DFT results

Compound	Space group	System	Functional	Remark	Result	measured
Ti3CrB4	R-3m	on the lattice of Ti3CrC4	PBEsol	-	density of states within about 0.2 eV of the Fermi energy 0.337 states/eV per atom	-
tetragonal cesium yttrium indium iodide Cs2YInI6	P4/mmm, no. 123	-	HSE06	-	density of states within about 0.2 eV of the Fermi energy 0.059 states/eV per atom	-
Zr3AlN	Cmcm	+3% uniaxial strain along [001]	PBEsol	-	density of states within about 0.2 eV of the Fermi energy 0.626 states/eV per atom; strain energy 9.451 meV/atom; uniaxial tensile stress (negative in compression) 5.935 GPa	-
cubic intermetallic Mo6SnPb	Pm-3, no. 200	(001) biaxial strain, ε = -1.5%	PBEsol	-	density of states within about 0.2 eV of the Fermi energy 0.582 states/eV per atom; strain energy 11.02 meV/atom; ⟨σ_∥⟩ (tension positive) -7.277 GPa	-
TiFe3Tl2	P4/mmm	-	BLYP	doubtful	density of states within about 0.2 eV of the Fermi energy 0.878 states/eV per atom; spin polarisation of the electronic states near the Fermi level -48.91 %; maximum spin magnetic moment on a single atom 2.472 μ_B	-
CrOsCo4Al2	R-3m	-	r²SCAN	-	density of states within about 0.2 eV of the Fermi energy 0.394 states/eV per atom; spin polarisation of the electronic states near the Fermi level 93.82 %; maximum spin magnetic moment on a single atom 2.186 μ_B	-
CmO2	Fm-3m	-0.5% biaxial strain in the (111) plane	PBEsol	doubtful	density of states within about 0.2 eV of the Fermi energy 0.692 states/eV per atom; average Fermi velocity 1.905 10⁵ m/s; spin polarisation of the electronic states near the Fermi level 100 %	-
monoclinic intermetallic RuAgCu2	P2/m, no. 10	lattice fixed to that of NiAgCu2	HSE06	-	density of states within about 0.2 eV of the Fermi energy 0.249 states/eV per atom; average Fermi velocity 8.876 10⁵ m/s	-
FeCo4Pt	P6/mmm	+4.5% shear strain between [0001] and [11-20]	r²SCAN+rVV10	doubtful: the average over energy may be far from the value at the Fermi level itself, and can even change the other way	density of states within about 0.2 eV of the Fermi energy 0.720 states/eV per atom	-
rhombohedral La2Sb2Te3	R-3m, no. 166	-	mBEEF	-	density of states within about 0.2 eV of the Fermi energy 0.838 states/eV per atom	-
W3Pt	Pm-3n	on the lattice of Nb3Pt	PBEsol	-	density of states within about 0.2 eV of the Fermi energy 0.998 states/eV per atom; G_VRH 80.35 GPa; aggregate Young's modulus Y (VRH) 214.7 GPa; C11 441.0 GPa; C12 107.2 GPa; C44 46.88 GPa	-
rutile NbO2	P42/mnm	-	LDA	-	density of states within about 0.2 eV of the Fermi energy 0.498 states/eV per atom	-
orthorhombic lead silver aluminum selenide PbAg2AlSe4	I222, no. 23	-	HSEsol	-	density of states within about 0.2 eV of the Fermi energy 0.232 states/eV per atom	-
Ru3CoAl4	I4/mmm	+0.5% biaxial strain in the (110) plane	LDA	-	density of states within about 0.2 eV of the Fermi energy 0.648 states/eV per atom; strain energy 0.809 meV/atom; ⟨σ_∥⟩ (tension positive) 1.823 GPa	-
D019 Fe3Ge	P63/mmc	-3.6% biaxial strain in the (0001) plane, other dimensions held	PBEsol	-	density of states within about 0.2 eV of the Fermi energy 1.085 states/eV per atom; spin polarisation of the electronic states near the Fermi level -3.93 %; maximum spin magnetic moment on a single atom 1.722 μ_B; spin-orbit-induced magnetic anisotropy energy (positive for an easy axis) 0.114 meV/atom; MAE density (easy axis if positive) 1.706 MJ/m³; orbital magnetic moment of the most magnetic element 0.045 μ_B	unstrained Fe3Ge (hexagonal kagome, Mn3Sn type, P63/mmc): ordered moment 2 μB (for Fe)
trigonal tungsten niobium aluminum nitride W3NbAl2N2	P3m1, no. 156	-	MS1	-	density of states within about 0.2 eV of the Fermi energy 0.654 states/eV per atom	-
hexagonal PbZnSi4N2	P-6m2, no. 187	lattice fixed to that of ZnPbGe4N2	HSE06	-	density of states within about 0.2 eV of the Fermi energy 0.254 states/eV per atom	-
tetragonal MnHgSeTe	P-4m2, no. 115	-	PBEsol+SOC	not the ground state	density of states within about 0.2 eV of the Fermi energy 0.096 states/eV per atom; maximum spin magnetic moment on a single atom 4.289 μ_B; largest orbital moment magnitude on any atom 0.030 μ_B	-
tetragonal intermetallic NbAg8	I4/mmm, no. 139	-	r²SCAN-L	-	density of states within about 0.2 eV of the Fermi energy 0.804 states/eV per atom	-
cubic intermetallic Nb6GaPt	Pm-3, no. 200	-	PBEsol	-	density of states within about 0.2 eV of the Fermi energy 1.481 states/eV per atom	-
Mo3Ni5	Pmm2	-	HSE06	-	density of states within about 0.2 eV of the Fermi energy 0.682 states/eV per atom	-
orthorhombic lanthanum yttrium copper silicide LaYCu4Si4	Cmmm, no. 65	-	HSE06	-	density of states within about 0.2 eV of the Fermi energy 0.203 states/eV per atom	-
MgAu5Zn2	I4/mmm	on the lattice of MgAu5Ag2	WC	-	density of states within about 0.2 eV of the Fermi energy 0.296 states/eV per atom	-
orthorhombic lanthanum yttrium bismuth telluride La2YBiTe2	Imm2, no. 44	uniaxially strained by +1.2% along [001]	HSE06	-	density of states within about 0.2 eV of the Fermi energy 0.438 states/eV per atom; strain energy 0.797 meV/atom; uniaxial tensile stress (negative in compression) 0.632 GPa	-
tetragonal intermetallic CoNi4	I4/m, no. 87	-	LDA	-	density of states within about 0.2 eV of the Fermi energy 1.268 states/eV per atom; spin polarisation of the electronic states near the Fermi level -73.08 %; maximum spin magnetic moment on a single atom 1.660 μ_B	-
W2B3	Imm2	+0.5% biaxial strain in the (100) plane	LAK	-	density of states within about 0.2 eV of the Fermi energy 0.250 states/eV per atom	-
orthorhombic intermetallic Sc2TaCo	Imm2, no. 44	(010) biaxial strain, ε = -1%	HSEsol	-	density of states within about 0.2 eV of the Fermi energy 0.468 states/eV per atom; average Fermi velocity 4.457 10⁵ m/s; strain energy 3.342 meV/atom; ⟨σ_∥⟩ (tension positive) -3.012 GPa	-
tetragonal silver indium tin antimonide Ag4InSnSb2	P-4m2, no. 115	-	HSE06	-	density of states within about 0.2 eV of the Fermi energy 0.267 states/eV per atom	-
orthorhombic intermetallic Zn2GaMg	Pmma, no. 51	uniaxially strained by -2% along [001]	r²SCAN	-	density of states within about 0.2 eV of the Fermi energy 0.288 states/eV per atom; strain energy 1.640 meV/atom; uniaxial tensile stress (negative in compression) -1.367 GPa	-
FeCo2Ni2	R3m	-1.5% biaxial strain in the (0001) plane	PBEsol	-	density of states within about 0.2 eV of the Fermi energy 1.137 states/eV per atom; spin polarisation of the electronic states near the Fermi level -52.91 %; maximum spin magnetic moment on a single atom 2.095 μ_B; strain energy 6.397 meV/atom; ⟨σ_∥⟩ (tension positive) -7.555 GPa	-
zinc blende iridium mononitride	-	-	optB88-vdW	-	density of states within about 0.2 eV of the Fermi energy 0.627 states/eV per atom; average Fermi velocity 5.570 10⁵ m/s	-
tetragonal lanthanum lead oxide La4Pb2O	I4/mmm, no. 139	lattice fixed to that of La4Sn2O	PBEsol	doubtful: the average over energy may be far from the value at the Fermi level itself, and can even change the other way	density of states within about 0.2 eV of the Fermi energy 1.156 states/eV per atom	-